DFT results

formula  space group  case  theory  remark  computed energy band gap [eV]  measured
SnBiSbTe4  C2/m  -  r²SCAN+rVV10  -  0.48  -
BiSbSeTe2  R3m  sheet, 3 layers  HSE06@PBE  -  0.48  -
Al2SeS  R3m  sheet, 4 layers  HSE06@PBE  -  2.14  -
GaN (gallium(III) nitride)  -  (001) thin film, about 8 Å thick, with Al for the outermost Ga  HSE06@PBE  -  3.44  -
C3Ta3Ti  R3m, no. 160  (11-20) surface plane, 7.7 Å film  DFT (LDA)  -  0.00  -
LiCuO  I4/mmm  (110) surface, 6.0 Å film  RPBE  -  1.83  -
ordered Si0.375Ge0.625  P-43m, no. 215  -  DFT-PBE  -  0.35  -
YPaO4  I41/amd  (110) surface, 7.5 Å film  DFT-r2SCAN  -  3.32  -
Na2S3Zn2  P2_1/c, no. 14  (010) surface plane, 10.6 Å film  SCAN  -  2.89  bulk Na2S3Zn2 (C2/c): band gap = 3.6 eV (powder, diffuse reflectance)
thortveitite-type magnesium pyroarsenate  C2/m, no. 12  (110) surface plane, 5.1 Å film  DFT-r2SCAN  doubtful: the cells may differ in a second way, such as a distortion that only some of them made, so their differences needn't come from the stated change  4.12  -
AlBBe  -  (110) thin film, about 9 Å thick, with Tl for the outermost Al  DFT-PBE  -  0.00  -
In3AlP4  P3m1  -  HSE06@PBE  -  1.86  In3AlP4 (alloy, P63mc): band gap = 2.05 eV (nanostructure, 300 K, cathodoluminescence)
NaAgO  F-43m  (110) surface, 6.0 Å film  HSEsol  -  1.38  -
cubic inverse perovskite Ca3GeO  -  -  B3LYP  -  0.95  Ca3GeO (Imma): optical gap = 0.8 eV (from a Tauc plot for a direct gap, at room temperature, by diffuse reflectance, on a pressed powder)
ordered Sc0.75In0.25N  Cmmm, no. 65  -  DFT-PBEsol  -  0.65  -
hexagonal cesium magnesium trichloride  -  (11-20) surface plane, 7.4 Å film  HSE06@PBE  -  6.02  bulk CsMgCl3 (P63/mmc): band gap = 8.5 eV
α-gallium(III) oxide  R-3c, no. 167  -  PBE0  -  5.27  band gap = 5.1 eV (α, corundum)
FePd (iron palladium)  R-3m, no. 166  (11-20) surface plane, 9.3 Å film  optB88-vdW  -  0.00  -
4H-tin(IV) sulfide  P6_3mc, no. 186  nanosheet, 1 layer  PBE+D3  -  1.50  bulk SnS2 (4-layer polytype, P63mc): band gap = 2.22 eV (optical absorption)
4H-germanium  -  (0001) surface plane, 6.7 Å film, hydrogen-capped  RPBE  -  0.84  -
AlBr2N2Nb  Pm, no. 6  nanosheet, 2 layers  HSE06@PBE  -  2.32  -
CuPt-ordered InP0.5As0.5  R3m, no. 160  (11-20) surface plane, 6.3 Å film  HSE06@PBE  -  1.00  -
tetragonal hafnia  -  (100) surface plane, 10.8 Å film  DFT-PBEsol  -  3.81  HfO2 (phase not stated): band gap = 5.6 eV (approximate, gate dielectric)
Cu5Ni  C2/m, no. 12  (010) surface plane, 3.8 Å film  DFT-PBEsol  -  0.00  -